Calculated properties

[TASK] YAgF4 (P4/mmm): mean electron effective mass = 0.69 m_e
[PET-OMat-S (machine-learned potential)] GaGeSb2 (No. 166): elastic constant C44 = 30.71 GPa, Poisson's ratio (Hill average) = 0.377, longitudinal speed of sound in a polycrystal = 3.677 km/s, transverse speed of sound in a polycrystal = 1.635 km/s, elastic Debye temperature = 188.8 K
[mBEEF] TiAgZn2 (Fm-3m): volume = 15.2 Å³/atom
[DFT (r2SCAN)] CaMo2O4 (Cmcm): volume = 11.3 Å³/atom
[hybrid DFT (HSE06)] Zn2Si2P2SbAs (No. 5): volume = 21.6 Å³/atom
[DFT (PBEsol)] Ir2RhZn (Pmm2) (remark: without LO-TO splitting): highest zone-center phonon frequency = 220 cm-1
[hybrid DFT (HSE06)] LaSnN2I (No. 11), at 2 GPa: theoretical band gap = 1.84 eV
[DFT (PBEsol)] AuInPd2 (No. 123) (remark: without LO-TO splitting): highest zone-center phonon frequency = 172 cm-1
[r2SCAN+D3(BJ)] cinnabar (HgS) (P3221), +3% biaxial strain in the (0001) plane, other dimensions held: lowest optical phonon at the zone centre (negative if imaginary) = 36.32 cm⁻¹
[r2SCAN+SOC] Hf2WAl3 (R-3m), +3% uniaxial strain along [0001]: density of states within about 0.2 eV of the Fermi level = 0.580 states/eV per atom, energy relative to the unstrained cell = 11.39 meV/atom, uniaxial stress, positive in tension = 6.961 GPa
[DFT (PBEsol)] BaCoAsO6 (No. 149): bulk modulus = 110 GPa
[PET-OMat-S (machine-learned potential)] In3N2P (No. 157): volume = 19.2 Å³/atom
[DFT-LDA] B2 ruthenium aluminide, biaxially strained by +1% in the (110) plane, cell otherwise fixed: theoretical band gap = 0.00 eV; vs lab value: unstrained RuAl (Pm-3m): band gap 0 eV (metallic, no gap)
[DFT (PBEsol)] MnFeSn2 (Fm-3m): net magnetic moment = 1.06 μB/atom
[hybrid DFT (HSE06)] Mn4Pt3Ni (P4/mmm): density of states within about 0.2 eV of the Fermi level = 0.181 states/eV per atom, spin polarisation near the Fermi level = 10.36 %, largest spin moment on one atom = 4.365 μB
[hybrid DFT (HSE06)] NbIrAl2 (P4/mmm): theoretical band gap = 0.00 eV